Calculated properties

crystal; space group; system; theory; remark; result; lab value
NbKSe2; #194; biaxial ε∥ = -2%, (0001) plane; PET-OMAD-S (machine-learned potential); -; volume per atom 22 Å3/atom; unstrained NbKSe2 (P63/mmc): volume = 22.34 Å³/atom (diffraction)
Ga4P2AsSb; R3m; on the lattice of In4P2AsSb; DFT-PBEsol; -; theoretical Eg 0.0 eV; -
TaAsCl; #187; -; PET-OMat-S (machine-learned potential); doubtful: it includes the strain energy of another functional's geometry; ΔEf -0.5 eV/atom; -
In2CdSe4; #121; biaxial ε∥ = -2.4%, (001) plane; MACE-MPA-0 (machine-learned potential); -; "strain-induced change in total energy 4.715 meV per atom; mean in-plane normal stress in the tension-positive convention -1.074 GPa"; -
YB6; #221; -; DFT-PBEsol; -; volume per atom 10 Å3/atom; -
Pb2CoNa2; #141; -; DFT-PBE; -; "lattice constant a 4.697 Å; unit cell dimension c 22.96 Å"; -
ordered Sn0.25Ge0.75Se; #12; biaxial ε∥ = +1%, (001) plane; B3LYP; -; theoretical Eg 0.0 eV; -
ordered In0.25Ga0.5Al0.25Sb; #160; -; MACE-MPA-0 (machine-learned potential); -; volume per atom 31 Å3/atom; -